Simulation summary

[GFN1-xTB (tight binding)] Si in C2/m, +1.2% biaxial strain in the (010) plane: CBM effective mass = 0.47 mₑ; vs experimental value: unstrained Si (Fd-3m): electron mass 0.191 mₑ (the transverse mass)
[SCAN+rVV10] Ba4PbO5 in I4/m (remark: doubtful): CBM effective mass = 0.60 mₑ
[DFT (r2SCAN)] rock-salt calcium oxide, -3.6% (110) biaxial strain, out-of-plane dimension fixed: CBM effective mass = 0.54 mₑ; vs experimental value: unstrained CaO (phase not stated): electron mass 0.68 m_e (700 to 800 K, polaron, Hall mobility)
[AK13] RbCaSbI6 in P312 (remark: doubtful): CBM effective mass = 4.16 mₑ
[GLLB-SC] orthorhombic BrF5 (bromine pentafluoride) in Cmc2_1, no. 36 (remark: doubtful): CBM effective mass = 5.21 mₑ
[DFT (LDA)] Li8SnGeO8 in Amm2: CBM effective mass = 0.59 mₑ
[BEEF-vdW] orthorhombic Sr2TaNO3 in Immm, no. 71, pressurized to 8 GPa (remark: doubtful): CBM effective mass = 0.26 mₑ
[TASK] BaHOBr in P63mc, on the lattice of SrHOBr: CBM effective mass = 0.80 mₑ
[DFT-PBEsol] monoclinic CaO6I2 in C2/c, no. 15: CBM effective mass = 0.79 mₑ
[DFT (r2SCAN)] rhombohedral Cs3K2AgSb2 in R-3m, no. 166, (10-10) biaxial strain, ε = -2.4%: CBM effective mass = 0.22 mₑ
[MVS] trigonal Pb2CdBeTe4 in P3m1, no. 156 (remark: doubtful): CBM effective mass = 0.64 mₑ
[DFT-PBEsol] monoclinic Mg3SnSi2O8 in C2/m, no. 12, (100) biaxial strain, ε = -1%: CBM effective mass = 2.19 mₑ
[DFT (r2SCAN)] monoclinic In5AlSb6 in Pm, no. 6: CBM effective mass = 0.02 mₑ
[rVV10] triclinic C10H7F2NO3S in P-1, no. 2: CBM effective mass = 3.02 mₑ
[TASK] hexagonal La2S2HF in P-6m2, no. 187: CBM effective mass = 0.52 mₑ
[SOGGA] triclinic As4SO7 in P-1, no. 2: CBM effective mass = 1.12 mₑ
[HSE06+D3] carbon dioxide-III in Cmce, no. 64, pressurized to 4 GPa: CBM effective mass = 0.94 mₑ
[DFT-PBEsol] orthorhombic AgNaTa2O6 in Amm2, no. 38 (remark: doubtful): CBM effective mass = 0.40 mₑ
[DFT (r2SCAN)] monoclinic InGa3Al4N2As6 in Cm, no. 8: CBM effective mass = 0.15 mₑ
[WC] tetragonal Li3NbO4 (lithium orthoniobate) in I-42m, no. 121, at the lattice parameters of Li3VO4: CBM effective mass = 2.56 mₑ
[DFT (r2SCAN)] Mg2V2O7 in P-1, -0.5% uniaxial strain along [010]: CBM effective mass = 6.56 mₑ
[rSCAN] trigonal Ca3STe2 in P-3m1, no. 164: CBM effective mass = 0.39 mₑ
[DFT (r2SCAN)] rhombohedral CoIn2TiO6 in R3, no. 146 (remark: doubtful): CBM effective mass = 0.68 mₑ
[mBJ] monoclinic FeAsP in P2/m, no. 10: CBM effective mass = 1.23 mₑ